PbSnZnBeAs4 (I-4, tetragonal) by PBEsol => volume per atom 24 Å³/atom
HfNbV4 (F-43m) by TM => electronic density of states near the Fermi level (within about 0.2 eV) 1.915 states/eV per atom
Sn$_2$Ge$_3$SiN$_8$ (R3m, No. 160), +0.75% [0001] uniaxial strain by r2SCAN => E$_{strained}$ − E$_{unstrained}$ 0.784 meV atom⁻¹, tension-positive uniaxial stress 3.090 GPa
KScMnCl6 (P312) by PBEsol (remark: without LO-TO splitting) => ω$_{max}$(Γ) 313 1/cm
MnSiO$_3$ (R-3, No. 148) by HISS => calculated band gap E$_g$ 6.6 eV
Al$_4$InPtY (P4/mmm, No. 123) by PBEsol => electronic density of states near the Fermi level (within about 0.2 eV) 0.380 states/eV per atom, G$_{Hill}$ 52.38 GPa, Young's modulus (Voigt–Reuss–Hill average) 133.2 GPa, elastic modulus C$_{11}$ 198.1 GPa, elastic modulus C$_{12}$ 41.49 GPa, elastic modulus C$_{13}$ 53.67 GPa
ZrN (P-62m), +2.4% biaxial strain in the (0001) plane, other dimensions held by PET-OMAD-S (machine-learned potential) (remark: without LO-TO splitting) => ω$_{max}$(Γ) 598 1/cm
Sc2O3 (C2/m) by r2SCANh => calculated band gap E$_g$ 5.3 eV; vs observed: Sc2O3 (Ia-3): band gap 5.7 eV
Al$_2$Sc$_3$N$_5$ (R-3m, No. 166), +3% isotropic strain within the (0001) plane by r2SCAN => volume per atom 11 Å³/atom
Ba2CdO3 (Immm) by r2SCAN (remark: without LO-TO splitting) => ω$_{max}$(Γ) 377 1/cm
Be$_4$Si$_3$CN$_8$ (C2, No. 5) by EV93 => calculated band gap E$_g$ 3.8 eV
HgCsBrICl (P2$_1$/m, No. 11) by PBEsol => volume per atom 42 Å³/atom
ZrHfC (P3m1, No. 156) by r2SCAN+rVV10 => electronic density of states near the Fermi level (within about 0.2 eV) 0.610 states/eV per atom, mean carrier speed at the Fermi energy 3.404 10⁵ m/s, direction-averaged Drude plasma frequency 3.651 eV, Drude ħω_p (ab-plane component) 4.106 eV, Drude plasma energy ħω_p along the c axis 2.503 eV, directionally averaged resistivity–mean free path product 16.05 10⁻¹⁶ Ω m²
AlSc$_3$N$_4$ (I4/mmm, No. 139), -0.5% isotropic strain within the (001) plane by HSE06 => calculated E$_g$^dir 1.403 eV, E$_{strained}$ − E$_{unstrained}$ 0.805 meV atom⁻¹, mean in-plane stress σ$_∥$ (positive = tensile) -2.253 GPa
GaAuCuCa$_2$ (Cm, No. 8) by PET-OMat-S (machine-learned potential) => highest phonon frequency at q = 0 for the cell used in the calculation 197.3 1/cm, Ca$_2$Cu$_2$Ga–Ca$_2$Au$_2$Ga mixing energy (Immm endmembers as reference) -7.164 meV atom⁻¹
Pb$_2$Ga$_2$KCs (P4mm, No. 99) by AM05 => formation energy -0.1 eV atom⁻¹
HgLiBr$_3$ (C2/m, No. 12), +1% equibiaxial strain in (001), other strain components zero by rVV10 => calculated E$_g$^dir 1.485 eV
CoNi$_2$Ru$_2$ (Immm, No. 71) by PET-OMat-S (machine-learned potential) => softest optical mode frequency at q = 0 (negative if unstable) 113.8 1/cm
zinc-blende HgTe, +1% isotropic strain within the (110) plane by r2SCAN => theoretical density 7.591 g/cm³, nearest-neighbor distance averaged over all atoms 2.855 Å, shortest center-to-vertex distance in the Hg coordination polyhedron 2.855 Å, distance from Hg to its farthest first-shell neighbor 2.860 Å, (110) out-of-plane strain -0.943 %; vs observed: unstrained HgTe (F-43m): density 8.079 g/cm³ (single crystal, 290 K)
MnCd$_2$I$_2$Cl$_4$ (C2/m, No. 12) by r2SCAN+rVV10 => mean bond length at the I site for 3-fold coordination 2.917 Å, mean bond length at the Cl site for 3-fold coordination 2.627 Å
Mg3Zn2O5 (R-3m) by PET-OMat-S (machine-learned potential) => elastic modulus C$_{44}$ 65.41 GPa, isotropic Poisson ratio (VRH) 0.274, isotropic aggregate V$_P$ 7.393 km s⁻¹, transverse elastic wave velocity in the polycrystal 4.127 km s⁻¹, elastic Debye temperature θ$_D$ 637.6 K
Pb$_5$S$_2$Se$_2$Te (R3m, No. 160) by HSE06 => volume per atom 29 Å³/atom
cubic AlAs, sheared by +4.5% between the [001] and [110] axes by r2SCAN (remark: without LO-TO splitting) => ω$_{max}$(Γ) 363 1/cm; vs observed: unstrained AlAs (zinc blende, F-43m): highest zone-centre phonon 363 cm⁻¹ (Raman)
CsZnInBr2Cl4 (C2) by LDA (remark: doubtful: it includes the strain energy of another functional's geometry) => formation energy -1.4 eV atom⁻¹